Simulation summary

Crystal & Space group & System & Method & Remark & Result & measured \\
\hline
BiIn2FeO6 & R3, #146 & - & MACE-MPA-0 (machine-learned potential) & not the ground state & elastic constant C44 48.64 GPa; Poisson's ratio (Hill average) 0.344; longitudinal speed of sound in a polycrystal 5.379 km/s; transverse speed of sound in a polycrystal 2.625 km/s; elastic Debye temperature 369.2 K & - \\
Rb6GaBAs4 & C2 & - & vdW-DF-C09 & - & electron effective mass 0.31 m_e & - \\
ordered Pb2MgSe2.5Te0.5 & P-3m1, #164 & biaxial ε∥ = -1.2%, (11-20) plane & DFT (r2SCAN) & - & volume 27 Å³/atom & - \\
ordered Mg0.8Zn0.2Se & R-3m, #166 & - & vdW-DF & - & computed smallest direct gap 1.513 eV & - \\
Sr2PbSnO & P4/mmm, #123 & - & BLYP & - & formation energy -1.3 eV/atom & - \\
TiFe2Al & P4/mmm, #123 & - & rVV10 & - & orbital moment of the most magnetic element 0.026 μB & - \\
LiGaO2 & P63/mmc, #194 & - & DFT (PBEsol) & - & computed band gap 2.7 eV & LiGaO2 (Pna21): band gap 5.6 eV (powder, optical band gap) \\
TlFeH6 & R-3 & - & MS0 & not the ground state & formation energy 0.4 eV/atom & - \\